Hf₃Pb (Cmcm, #63), in the Hf₃Sn lattice
functional: LAK
calculated electronic band gap: 0.00 eV

SiS₂ (I4/mcm, #140)
functional: TASK
calculated electronic band gap: 4.32 eV

ZnIn₂Se₄ (R3m, #160), under biaxial strain of +2% in the (0001) plane
functional: HSE06+D3
calculated electronic band gap: 0.77 eV
experiment: unstrained ZnIn2Se4 (defect chalcopyrite, I-4): band gap = 1.82 eV (298 K)

LiAlSe₂ (I4̄2d, #122), uniaxial strain ε = -1.6% along [100]
functional: HSE06 hybrid DFT
calculated electronic band gap: 4.02 eV
experiment: unstrained LiAlSe2 (Pna21): band gap = 3.6 eV (powder, optical band gap)

Ag₂CrO₂ (P3̄m1, #164), parallel spins
functional: HSE06 hybrid DFT
calculated electronic band gap: 0.00 eV

In₂AlGa₅P₆Sb₂ (Pm, #6)
functional: GGA-PBEsol
calculated electronic band gap: 0.00 eV

Mg₂LaTaO₆ (R3̄, #148)
functional: DD-r²SCANH
calculated electronic band gap: 6.83 eV

C₆Cl₂N₂S₄ (P2₁/c, #14)
functional: HSE06+D3(BJ)
calculated electronic band gap: 1.33 eV